When Ge6SSe3Te2 in P3m1 (+2% biaxial strain in the (0001) plane) is calculated with PET-MAD-S 1.6 (machine-learned potential), the strain energy per atom is 4.327 meV/atom and the average in-plane normal stress (+ tensile, − compressive) is 1.432 GPa.

We ran MS1 on tetragonal Pd4Si in No. 129 (+3.6% shear strain between [100] and [001]) and found that its calculated electronic band gap is 0.0 eV.

When double perovskite LiLa2RuO6 (+1% uniaxial strain along [100]) is calculated with PET-OMat-S+D3(BJ) (machine-learned potential), the strain energy per atom is 0.487 meV/atom and the uniaxial tensile stress (negative in compression) is 1.301 GPa.

When C40 TaSi2 in P6422 is calculated with DFT (PBEsol), the density of electronic states g(E) within roughly 0.2 eV on either side of the Fermi level is 0.367 states/eV per atom.

We ran PET-MAD-S 1.6 (machine-learned potential) on ReB3 in R-3m (+3% biaxial strain in the (0001) plane) and found that its strain energy per atom is 23.71 meV/atom and its average in-plane normal stress (+ tensile, − compressive) is 14.23 GPa.

When tetragonal TaW2Al5 in No. 123 is calculated with EAM (force field) (remark: doubtful: it relaxed to a cell whose proportions differ from the given one's by over 8%), the atomic volume is 17 Å³/atom.

When cubic CoInSn in No. 216 is calculated with PET-OMat-S (machine-learned potential), the frequency of the lowest Γ-point optical mode (negative values denote imaginary frequencies) is 137.1 cm^-1.

We ran DD-RSH-CAM on Al4P3Sb in P-4m2 and found that its calculated smallest valence-to-conduction band gap at the same k-point is 1.527 eV.

We ran CHGNet 0.3.0+D3(BJ) (machine-learned potential) on urea (CH4N2O) (at 6 GPa) (remark: without LO-TO splitting) and found that its highest phonon wavenumber at q = 0 (without LO–TO splitting) is 3443 cm^-1. In the lab, CH4N2O (P-421m) shows a highest zone-centre phonon of 3453 cm⁻¹ (film, FTIR transmission).

We ran DFT (r2SCAN) on trigonal NiPbTeO6 in No. 149 and found that its calculated smallest valence-to-conduction band gap at the same k-point is 1.261 eV.

When monoclinic Cu3AsS3Se in No. 8 is calculated with MACE-MPA-0 (machine-learned potential), the bulk elastic modulus is 60 GPa.

We ran DFT (r2SCAN) on tetragonal Cs3NbO4 in No. 121 (on the lattice of Rb3NbO4) and found that its average electron effective mass is 0.48 m0.

When trigonal AuPd2InSn4 in No. 164 (on the lattice of AuCu2InSn4) is calculated with hybrid DFT (HSE06), the calculated electronic band gap is 0.0 eV.

We ran r2SCAN-L on orthorhombic ordered Hf0.75Ti0.25TaSi in No. 38 (+1% biaxial strain in the (001) plane) and found that its density of electronic states g(E) within roughly 0.4 eV on either side of the Fermi level is 0.533 states/eV per atom.

We ran HSE06+D3(BJ) on monoclinic IrSeSO8 in No. 8 and found that its magnetization M is 0.1 μ_B/atom.

When orthorhombic Nb2Si2CGe3 in No. 35 (on the lattice of Pb2Si2CGe3) is calculated with DFT (r2SCAN), the density of electronic states g(E) within roughly 0.2 eV on either side of the Fermi level is 0.766 states/eV per atom.

We ran PET-OMAD-S+D3(BJ) (machine-learned potential) on alpha-CF4 (at 2 GPa) and found that its atomic volume is 11 Å³/atom. When CF4 (C2/c) at ambient pressure is measured, the volume is 13.28 Å³/atom (diffraction).

We ran PET-OMat-S (machine-learned potential) on tetragonal FeIr6Cu in No. 123 and found that its atomic volume is 14 Å³/atom.

When orthorhombic LaNi4Pb in No. 65 is calculated with DFT (PBEsol), the formation energy is -0.2 eV atom⁻¹.

When orthorhombic ordered Ba0.75Sr0.25NiO2 in No. 44 (+1% uniaxial strain along [001]) is calculated with DFT (r2SCAN), the cell parameter a is 5.651 Å, the cell parameter along the b axis is 9.450 Å, the lattice parameter c is 9.184 Å, the mass per unit volume is 5.840 g cm⁻³, the average nearest-neighbour interatomic distance is 2.077 Å and the minimum distance from O to its nearest neighbors is 1.875 Å.

When tetragonal TaTcIrIn in No. 131 is calculated with DFT (r2SCAN), the atomic volume is 16 Å³/atom.

We ran DFT (r2SCAN) on triclinic In3Al3P2Sb3As in No. 1 and found that its mass per unit volume is 4.631 g cm⁻³, its average nearest-neighbour interatomic distance is 2.543 Å, its cell parameter a is 6.048 Å, its cell parameter along the b axis is 6.065 Å, its lattice parameter c is 9.547 Å and its average distance from the Al site to its 4 nearest neighbors is 2.556 Å.

When monoclinic C2N2O6S2 in No. 15 is calculated with MN15, the calculated smallest valence-to-conduction band gap at the same k-point is 7.468 eV.

When trigonal Ca3SnNb2O9 in No. 164 is calculated with optB86b-vdW (remark: doubtful: it includes the strain energy of another functional's geometry), the formation energy is -2.7 eV atom⁻¹.

When monoclinic Ba4MgCr5O15 in No. 10 is calculated with PBE+U, the atomic volume is 12 Å³/atom.

We ran hybrid DFT (HSE06) on tetragonal MoGeO4 in No. 113 and found that its highest spin magnetic moment among all atomic sites is 1.761 μB.

When tetragonal Ba2Pd4AuSb3 in No. 115 is calculated with AM05, the calculated electronic band gap is 0.0 eV.

When monoclinic Fe3Pd3Pt2Ni2 in No. 6 (+5.4% shear strain between [100] and [010]) is calculated with r2SCAN-L, the magnetization M is 1.2 μ_B/atom.

When α-cristobalite SiO2 in No. 92 is calculated with HSE06@PBE, the calculated electronic band gap is 7.5 eV. As measured, SiO2 (amorphous, fused silica) has a band gap of 8.9 eV.

When monoclinic Nb2MnTe4 in No. 12 (spins parallel) is calculated with mBEEF, the highest spin magnetic moment among all atomic sites is 4.110 μB.

When tetragonal LiAgAlInS4 in No. 82 (+0.75% shear strain between [001] and [100]) is calculated with DFT (r2SCAN), the calculated smallest valence-to-conduction band gap at the same k-point is 2.408 eV.

We ran PET-OMat-S (machine-learned potential) on trigonal Mn3Ni2Cu in No. 156 and found that its second-order elastic constant C44 is 71.04 GPa, its Poisson's ratio (Voigt–Reuss–Hill average) is 0.283, its longitudinal sound speed in the polycrystalline material is 5.733 km s⁻¹, its transverse sound velocity vt of the polycrystalline aggregate is 3.153 km s⁻¹ and its Debye temperature ΘD from the average sound velocity is 471.8 K.